Calculated properties

PBE0 predicts that triiron aluminide [Fm3̄m] has a spin moment of Fe of 3.24 μB. Measurements on Fe3Al (Fm-3m) find an ordered moment of 2.14 μB (ordered bcc, for Fe, Fe site with eight Fe neighbours).

r2SCANh predicts that Heusler Ru₂HfSn [Fm3̄m] has a calculated least direct gap of 0.38 eV.

optB88-vdW predicts that sodium lutetium sulfide [R3̄m] has an energy of formation of -1.99 eV per atom.

BEEF-vdW gives YbP [Fm-3m] a spin moment of Yb of 0.00 μB. Experiment gives it an ordered moment of 0.79 μB (for Yb).

LDA predicts that zinc-blende ZnSe [F4̄3m] has an elastic constant C33 of 97.2 GPa, an elastic constant C44 of 42.9 GPa and an elastic constant C66 of 42.9 GPa. In experiments on it, the C44 is 44.05 GPa (single crystal).

G0W0@PBE gives Ruddlesden-Popper Ba₂ZrS₄ (geometry optimized at the r²SCAN+rVV10 level) a calculated least direct gap of 1.86 eV.

rVV10 gives V₂CAs MAX phase a lattice constant a of 3.137 Å and a lattice constant c of 11.447 Å. When V2CAs (P63/mmc) is measured, a = 3.11, c = 11.3 Å (MAX phase).

BLYP predicts that Ba₂TbNbO₆ [I4/m] has a volume of 16.0 Å³ per atom. Experimentally, Ba2TbNbO6 (I4/m) has a volume of 15.19 Å³/atom (diffraction).